| Crystal | Symmetry | Case | Theory | Remark | Result | measured |
|---|---|---|---|---|---|---|
| Mg2RhGa | P63/mmc | Pb substituting for Ga, 1 in 8 | GAM | doubtful: it includes the strain energy of another functional's geometry | substitutional energy 1.10 eV | - |
| ZrRu₂Si₂ | I4/mmm | - | HISS | - | calculated VBM–CBM gap 0.00 eV | - |
| MgRuFeP₂ | I-4m2 | neutral point defect Fe_Mg, pure-element reservoirs, 25-atom supercell | r²SCAN | doubtful | E_f 1.74 eV | - |
| Ga2Al3N5 | C2/m | (100) surface, 9.8 Å film | GGA-PBEsol | - | specific surface energy 1.84 J m⁻² | - |
| Ta2NbVN4 | Pmm2 | C substituting for N (next to 1 Nb, 3 Ta and 2 V), 1 in 16 | GGA-PBEsol | - | substitutional energy 1.91 eV | - |
| Hf₃Zr₃GaBi₂ | P-62m | - | r2SCAN+rVV10+SOC | - | calculated VBM–CBM gap 0.00 eV | - |
| LaZnSn | P6₃/mmc | - | HSE | - | N(E) within ~0.4 eV of EF 0.181 states/eV per atom | - |
| Ni7Zn3 | C2/m | - | LDA | - | N(E) within ~0.2 eV of EF 0.977 states/eV per atom; spin polarisation near the Fermi level -36.74 %; maximum site-projected spin moment 0.297 μB | - |
| Ba₂Pt₃ | Cmce | (110) face, 4.9 Å thin film | r2SCAN+D3(BJ) | - | electron affinity 2.63 eV | - |
| rock-salt magnesium selenide | - | point defect Cl_Se, substitution level 1/27 | HSE | - | calculated largest energy gap near the Fermi level 2.593 eV; calculated E_LUMO − E_HOMO 0.000 eV | undoped MgSe (zincblende, F-43m): band gap = 4.0 eV |
| inverse trirutile Cr2WO6 | P42/mnm | - | r²SCAN | not the ground state | cell volume per atom 10.3 A^3/atom | volume = 10.28 Å³/atom (diffraction) |
| Ba₃CaRh₂O₉ | P-3m1 | point defect F_O (next to 1 Rh), substitution level 1/18 | HSE | doubtful: the cell isn't fully relaxed | N(E) within ~0.4 eV of EF 0.035 states/eV per atom; spin polarisation near the Fermi level -92.29 %; M_tot per cell 7 μB; maximum site-projected spin moment 1.050 μB | - |
| ordered CdSe₀.₁₂₅Te₀.₈₇₅ | P3m1 | point defect As_Se, substitution level 1/4 | LDA | - | calculated largest energy gap near the Fermi level 0.334 eV; calculated E_LUMO − E_HOMO 0.000 eV | - |
| Sc₃Zr₃MnAs₂ | P31m | neutral point defect Mn_As, pure-element reservoirs, 27-atom supercell | GGA-PBEsol | - | E_f 3.66 eV | - |
| Ti₆Ga₂O | Fm-3m | - | HSE | - | calculated VBM–CBM gap 0.35 eV | - |
| MoSn₄S₁₀ | C2/m | freestanding sheet, 2 ML | HISS | doubtful | electron affinity 6.22 eV | - |
| Zr₃Rh₂PdAl₃ | P-62m | - | TASK | - | N(E) within ~0.2 eV of EF 0.391 states/eV per atom | - |
| iridium monoboride | - | (11-20) thin film, thickness: approx. 14 Å | HISS | - | calculated VBM–CBM gap 0.00 eV | - |
| NiTi | Pnma | - | HSE | - | calculated VBM–CBM gap 0.00 eV | NiTi (phase not stated): band gap = 0 eV (metallic, no gap) |
| Fe₂CoPd | P4/mmm | point defect Pt_Pd (site 1 of 2), Pt doping level: 16.7% | GGA-PBEsol | - | a-axis length 2.716 Å; c lattice constant 19.75 Å; average bond length at the dopant site (12 nearest neighbors) 2.671 Å; volumetric strain based on volume per atom 0.114 % | - |
| CaMg₂Cu₄ | I4/mmm | (100) face, 6.6 Å thin film | r²SCAN | - | ⟨dNN⟩ 2.530 Å; geometric slab thickness excluding atomic radii 5.317 Å; minimum interatomic distance 2.352 Å | - |
| ordered Zr₀.₅Ti₀.₅C | R-3m | (11-20) face, 9.5 Å thin film | HSE12 | - | N(E) within ~0.2 eV of EF 0.120 states/eV per atom | - |
| V₂MnCo₉ | P4/mmm | point defect Fe_Co (site 1 of 4), Fe doping level: 11.1% | GGA-PBEsol | doubtful | N(E) within ~0.4 eV of EF 1.113 states/eV per atom; spin polarisation near the Fermi level -18.01 %; M_tot per cell 0.175 μB; maximum site-projected spin moment 1.898 μB | - |
| Fe₂Ti₃O₈ | C2/m | - | r²SCAN | - | cell volume per atom 10.8 A^3/atom | - |